r²SCAN run on H1 La1 Ru1 Si1 in P4/nmm, tetragonal finished: theoretical density = 6.55 g cm⁻³, E_hull (compound itself excluded from the hull) = 7 meV per atom, cohesion energy = 5.17 eV per atom, density of states at the Fermi level = 0.29 per eV per atom
r²SCAN run on K2 Se2 Te1 in Imm2, orthorhombic finished: theoretical density = 3.81 g cm⁻³, E_hull (compound itself excluded from the hull) = 21 meV per atom, cohesion energy = 2.76 eV per atom
phonons alone in r2SCAN, at 300 K run on As4 Ca1 Th3 in Pm-3m, cubic finished: mean free path of conduction electrons at 300 K with the r2SCAN meta-GGA = 11.5 nm
evGW0 run on AlSnO(BO3) in Pnma finished: computed electronic band gap = 4.6 eV; vs experiment: band gap 3.73 eV (powder, UV/Vis diffuse reflectance)